Within DFT (LDA), MnFe$_2$Al in R-3m, No. 166 (ε$_{biax}$ = +1% in the (11-20) plane) is found to have a cell volume per atom of 10.8 Å³ per atom.
FeCoNi in Imm2, No. 44 (ε$_{biax}$ = +3% in the (001) plane) was studied in r2SCAN+rVV10, where its total magnetic moment per atom equals 1.80 μB per atom. Measurements on unstrained Fe0.3333Co0.3333Ni0.3333 (alloy, Fm-3m) find a saturation moment per atom of 1.7 μB (5 K, SQUID magnetometry).
Within DFT-PBEsol, HfSn$_2$SiO$_8$ in Cmmm, No. 65 (+3% equibiaxial strain in (001), other strain components zero) is found to have a CBM effective mass of 0.27 m0.
Al$_3$PAs$_2$ in I-4m2, No. 119 (-2.25% [100] uniaxial strain, lateral dimensions fixed) was studied in DFT-PBE, where its min. optical phonon freq. at Γ (imag. as negative) equals 89.41 cm-1, its mean high-frequency relative permittivity equals 8.913 and its long-wavelength refractive index n$_∞$ averaged over polarisation directions equals 2.986.
1T-TiS$_2$ was studied in GFN1-xTB (tight binding) (remark: doubtful: it relaxed to a cell whose proportions differ from the given one's by over 8%; without LO-TO splitting), where its highest-frequency Γ mode without LO–TO splitting equals 312 cm-1.
Fe2S3O12 in R-3 (-2% biaxial strain in the (0001) plane) was studied in DFT-PBEsol, where its maximum site-projected spin moment equals 4.047 μ_B, its E(ε) − E(0) equals 2.720 meV per atom and its average in-plane normal stress (+ tensile, − compressive) equals -1.385 GPa. Experiment gives unstrained Fe2S3O12 (monoclinic, P21/c) an ordered moment of 4.52 μB (for Fe, neutron diffraction).
Sc$_2$PtNi$_2$Si$_2$ in Pbam, No. 55 was studied in DFT-PBE, where its total magnetic moment per atom equals 0.00 μB per atom.
Cs$_2$TiWBr$_6$ in P-3m1, No. 164 was studied in DFT-PBEsol, where its cell volume per atom equals 29.6 Å³ per atom.
Within DFT (r2SCAN), a 2D slab of HfSnSe$_2$Te$_2$ is found to have a DOS within ~0.2 eV of E$_F$ of 0.227 states/eV per atom.
Within DFT-PBE, In3Ga2N5 in R-3m (on the lattice of Sc3Ga2N5) is found to have a mean NN distance of 2.198 angstrom and a ⟨d$_{NN}$⟩ (In site, 6-fold coordination) of 2.261 angstrom.
Cs$_3$La$_3$Si$_2$Cl$_4$ in Cc, No. 9 was studied in PET-OMat-S+D3(BJ) (machine-learned potential), where its K$_0$ equals 20 GPa.
Within PET-OMAD-S (machine-learned potential), Zn$_4$NSbBr$_2$ in I-4m2, No. 119 is found to have a ΔE$_f$ of -0.02 eV atom⁻¹.
LuScO$_3$ in P3m1, No. 156 was studied in DFT-PBE (remark: doubtful: it includes the strain energy of another functional's geometry), where its ΔE$_f$ equals -3.50 eV atom⁻¹.
BiP in R3m was studied in DFT-PBEsol, where its cell volume per atom equals 24.8 Å³ per atom.
SrCaW$_2$O$_8$ in I-4, No. 82 (15 GPa) was studied in DFT-PBEsol, where its cell volume per atom equals 11.8 Å³ per atom.
Within PET-MAD-S 1.6 (machine-learned potential), InGa$_4$Al$_3$Sb$_8$ in R3m, No. 160 (ε$_{biax}$ = -1.2% in the (10-10) plane) is found to have an E(ε) − E(0) of 2.445 meV per atom and an average in-plane normal stress (+ tensile, − compressive) of -1.149 GPa.
SrNb2O6 in P4/mmm (+2.25% biaxial strain in the (001) plane) was studied in DFT-PBEsol (remark: doubtful), where its CBM effective mass equals 0.40 m0.
Within B3LYP, zinc-blende AlP in F-43m (-0.8% uniaxial strain along [110]) is found to have a computed E$_g$ (direct) of 4.660 eV. As measured, unstrained AlP (F-43m) has a smallest direct gap of 3.62 eV (experimental value from Madelung's handbook).
Within hybrid DFT (HSE06), LaYSc$_2$O$_6$ in Cm, No. 8 (+2.25% strain applied along the [100] axis) is found to have a computed E$_g$ (direct) of 5.013 eV.
3C-SiC in F-43m was studied in GFN1-xTB (tight binding), where its total energy per atom referenced to the wurtzite (B4) structure equals -40.90 meV per atom.
Al2PAs in Cm was studied in RPBE+D3 (remark: doubtful: it includes the strain energy of another functional's geometry), where its ΔE$_f$ equals -0.56 eV atom⁻¹.
Within MACE-MPA-0 (machine-learned potential), Ru2Co4InAl in R-3m is found to have a single-crystal elastic constant C11 of 316.7 GPa, a single-crystal elastic constant C12 of 171.8 GPa, a single-crystal elastic constant C13 of 137.3 GPa, a single-crystal elastic constant C33 of 317.5 GPa and a single-crystal elastic constant C44 of 28.94 GPa.
Within DFT-PBEsol, a 2D slab of MoSSe (remark: doubtful) is found to have an ionization energy of 6.05 eV.
Within PET-MAD-S 1.6 (machine-learned potential), In$_3$AsSb$_2$ in Imm2, No. 44 is found to have a ΔE$_f$ of -0.27 eV atom⁻¹.
cubic BaZrO$_3$ (-2.25% equibiaxial strain in (001), other strain components zero) was studied in DFT-PBE, where its computed E$_g$ (direct) equals 3.376 eV. When unstrained BaZrO3 (cubic perovskite, Pm-3m) is measured, the smallest direct gap is 5.3 eV (Gamma-Gamma).
Within PET-MAD-S 1.6 (machine-learned potential), Sc$_2$InN$_3$ in I4/mmm, No. 139 (ε$_{biax}$ = -1% in the (001) plane) is found to have a min. optical phonon freq. at Γ (imag. as negative) of 147.3 cm-1.
Within DFT (LDA), PbCdS$_2$ in R3m, No. 160 is found to have a ΔE$_f$ of -0.47 eV atom⁻¹.
Within DFT-PBE, Li$_2$Sc$_2$SiGe$_3$O$_{12}$ in P1, No. 1 is found to have a CBM effective mass of 0.58 m0.
GaAlP2 in P3m1 (+1.6% uniaxial strain along [0001]) was studied in revPBE, where its hole eff. mass (directional harmonic avg.) equals 0.299 m0, its E(ε) − E(0) equals 2.572 meV per atom and its σ (uniaxial, tension positive) equals 2.393 GPa.
α-GaAsO4 in P3121 (+1.5% biaxial strain in the (11-20) plane) was studied in DFT-PBE (remark: doubtful), where its hole eff. mass (directional harmonic avg.) equals 3.485 m0.
Si$_3$C$_2$ in Imm2, No. 44 (15 GPa) was studied in DFT-PBE, where its lattice constant a equals 2.754 angstrom, its cell length b equals 2.781 angstrom, its c-axis lattice parameter equals 28.72 angstrom, its density ρ equals 3.270 g/cm³, its mean NN distance equals 1.924 angstrom and its shortest Si nearest-neighbour distance equals 1.791 angstrom.
Within DFT-PBEsol, NiB in P6$_3$/mmc, No. 194 (ε$_{biax}$ = +2% in the (0001) plane) is found to have a cell volume per atom of 8.5 Å³ per atom. As measured, unstrained NiB (Cmcm) has a volume of 8.02 Å³/atom (diffraction).